First-principles data

| Compound | Space group | System | experiment | Method | Remark | Result |
|---|---|---|---|---|---|---|
| triclinic CoPt2Cu4 intermetallic | #1 | - | - | DFT-r2SCAN | doubtful: it includes the strain energy of another functional's geometry | mixing energy relative to Pt3Cu4 and Co3Cu4 in the R3 structure -33.30 meV/atom |
| monoclinic Sc2Mn2Ga2C (scandium manganese gallium carbide) | #12 | - | - | DFT-r2SCAN | - | ΔHf -0.42 eV per atom |
| BaCu2Te2 | Pnma | - | a = 10.124, b = 4.458, c = 11.464 Å (powder X-ray diffraction, on the paper's own axes) | DFT-HSE06 | - | unit-cell edge length a 10.23 Å; cell parameter along the b axis 4.469 Å; c-axis lattice parameter 11.49 Å; density ρ 6.572 g/cm3; average nearest-neighbor distance 2.794 Å; min. internuclear distance 2.623 Å |
| rhombohedral Ba2AuP (barium gold phosphide) | #166 | - | - | HSEsol+SOC | - | electron band mass 0.32 m0 |
| In7AsSb6 | Cm | Cd substituting for In (site 7 of 7), 1 in 21 | - | DFT-r2SCAN | - | density of states within about 0.4 eV of the Fermi energy 0.143 states/eV per atom |
| MgLa3Ag4 | P4/mmm | neutral Mg-on-La antisite (12-fold site), 32-atom cell | - | DFT-r2SCAN | - | density of states within about 0.4 eV of the Fermi energy 0.835 states/eV per atom |
| orthorhombic Cd1 Pb2 S1 Se2 | #44 | (1 0 0) facet, d_slab = 10.3 Å | - | PET-OMat-S (machine-learned potential) | - | E_surf 0.43 J/m² |
| monoclinic Mo1 S1 Te3 W1 | #11 | - | - | HSEsol | - | calculated direct gap Eg,dir 1.349 eV; median optical transition energy 3.820 eV |
| matlockite-type BaFI | - | S dopant on a F site, substituted fraction x = 1/8 | - | DFT-r2SCAN | - | unit-cell edge length a 4.775 Å; c-axis lattice parameter 7.969 Å; average distance from the impurity site to the 4 nearest atoms 2.951 Å; relative change in mean atomic volume 3.610 % |
| tetragonal V5W4Ru intermetallic | #123 | (1 1 0) facet, d_slab = 8.6 Å | - | DFT-PBEsol | - | E_surf 3.20 J/m² |
| hexagonal Y3RhIn2Al3 intermetallic | #189 | - | - | PBEsol+DMFT | - | max. long-lived d moment (PM state) 0.028 μ_B; largest instantaneous d-shell moment m_inst 1.173 μ_B; m*/m_band 1.009 |
| orthorhombic UOs2Si2 (uranium osmium silicide) | #69 | Bi dopant on a Si site, substituted fraction x = 1/16 | - | OFR2 | - | density of states within about 0.4 eV of the Fermi energy 0.731 states/eV per atom; spin polarisation of the electronic states near the Fermi level 1.86 %; net spin magnetization integrated over the cell 0.246 μ_B; highest spin magnetic moment among all atomic sites 1.993 μ_B |
| hexagonal FeCo7 intermetallic | #187 | (11-20) facet, d_slab = 4.9 Å | - | DFT-r2SCAN | doubtful: the cells may differ in a second way, such as a distortion that only some of them made, so their differences needn't come from the stated change | E_surf 2.39 J/m² |
| rhombohedral LiSc2BiO6 (lithium scandium bismuth oxide) | #146 | - | - | DFT-HSE06 | - | calculated largest eigenvalue gap in the neighborhood of the Fermi level 3.731 eV; calculated energy separation between the highest filled and lowest empty states 3.731 eV |
| PtPd14Cu | Amm2 | neutral Pt-on-Pd antisite (site 1 of 7), 48-atom cell, from the pure elements | - | DFT-HSE06 | doubtful: it includes the strain energy of another functional's geometry | E_f -0.14 eV |
| cubic HfFe4Ni intermetallic | #216 | - | - | DFT-HSE06 | - | net spin moment 1.76 Bohr magnetons per atom |
| cubic Cs2UBr6 (cesium uranium bromide) | #225 | neutral Cs vacancy, 36 atoms per supercell, pure elements as reference | - | DFT-PBEsol | - | E_f 2.53 eV |
| orthorhombic CsRbHgSn intermetallic | #38 | neutral Sn vacancy (6-fold site), simulation box of 32 atoms | - | DFT-PBEsol | - | average nearest-neighbor outward relaxation at the defect site -0.386 Å; maximum change in position of a host atom 0.404 Å |
| tetragonal CaSnSe2 (calcium tin selenide) | #123 | - | - | PET-MAD-S 1.6+D3(BJ) (machine-learned potential) | - | cell volume per atom 26.3 Å^3/atom |
| tetragonal Hf2Ti2BiSb (hafnium titanium bismuth antimonide) | #107 | Cd dopant on a Sb site, substituted fraction x = 1/5 | - | DFT-r2SCAN | - | unit-cell edge length a 3.972 Å; c-axis lattice parameter 15.75 Å; average distance from the impurity site to the 9 nearest atoms 2.857 Å; relative change in mean atomic volume -0.051 % |
| tetragonal Sc5Ni4Zn intermetallic | #123 | - | - | SevenNet-0 (machine-learned potential) | - | second-order elastic constant C44 19.87 GPa; ν_VRH 0.404; longitudinal wave speed cL in a polycrystal 4.772 km/s; polycrystalline transverse sound velocity 1.917 km/s; Debye temperature from elastic constants 254.5 K |
| Cd3Pb5Sn2Se4Te6 | C2 | - | - | PET-OMAD-S (machine-learned potential) | - | cell volume per atom 29.1 Å^3/atom |
| tetragonal Ba5Sr4Mg intermetallic | #123 | (1 1 0) facet, d_slab = 12.3 Å | - | DFT-PBEsol | - | work function φ 2.47 eV |
| cubic ZrIr2Zn intermetallic | #225 | - | - | DFT-r2SCAN | - | unit-cell edge length a 6.302 Å; density ρ 14.36 g/cm3; average nearest-neighbor distance 2.729 Å; min. internuclear distance 2.729 Å |